Computed values

HSE06 predicts that tetragonal PdCrTiO6 [#102] has a theoretical smallest direct band-gap energy Eg,dir of 1.95 eV and a theoretical band gap with SOC of 1.94 eV. HSE06 predicts that rhombohedral Na2CdSn3O8 [#166] has a theoretical E_gap of 3.13 eV. Boltzmann equation in r2SCAN gives OsSn [P213] a ratio of coherence conductivity κc to total lattice thermal conductivity κL at 300 K (BTE with the r2SCAN functional) of 3.53 %, a lattice thermal conductivity anisotropy ratio κ_max/κ_min at 300 K (BTE, r2SCAN) of 1.00, a lattice thermal conductivity along the least conductive direction at 300 K (BTE, r2SCAN) of 3.41 W m-1 K-1, a r2SCAN BTE mode-averaged phonon linewidth normalized by frequency at 300 K of 1.46 %, an average κL at 300 K (BTE, r2SCAN) of 3.41 W m-1 K-1 and a mean phonon thermal conductivity κph at 300 K and 50 nm grain size calculated with the r2SCAN functional of 2.2 W m-1 K-1. Boltzmann equation in r2SCAN gives rhombohedral Ba3Ir2O9 [#167] (temperature: 100, grain: 150) (remark: without scattering by spins) an average κL at 100 K (BTE, r2SCAN) of 6.21 W m-1 K-1, a lattice thermal conductivity along the least conductive direction at 100 K (BTE, r2SCAN) of 5.74 W m-1 K-1, a lattice thermal conductivity anisotropy ratio κ_max/κ_min at 100 K (BTE, r2SCAN) of 1.12 and an isotropically averaged lattice contribution to the thermal conductivity at 100 K for a crystallite size of 150 nm (Boltzmann equation, r2SCAN functional) of 3.99 W m-1 K-1. r²SCAN gives tetragonal BaZrN2 [#129] a bulk modulus of 108 GPa. GGA-PBEsol predicts that Ti3SiO [Cmcm] has an intrinsic resistivity at 300 K of 35.4 uOhm cm. r2SCAN+rVV10 gives scheelite-type NaYMo2O8 [#82] a V/N of 12.4 A^3/atom. r2SCAN, with independent particles gives Ta7Fe6 [R-3m] an imaginary refractive index k of the film at 193 nm of 2.46 and a film refractive index at 193 nm of 1.49. r²SCAN gives cubic Mn3Co20B6 [#225] a net magnetic moment μ of 1.30 μB per atom. In experiments on Mn3Co20B6 (alloy, Fm-3m), the saturation moment per atom is 0.6931 μB (6 K, SQUID magnetometry). r²SCAN predicts that tetragonal Fe5Al4(411) surface [#139] has a workfunction of 4.53 eV. GGA-PBEsol predicts that orthorhombic V2BC(010) surface [#63] has a surface formation energy of 2.46 J m⁻². r²SCAN gives MoNiB2 [Pnma] a V/N of 9.1 A^3/atom.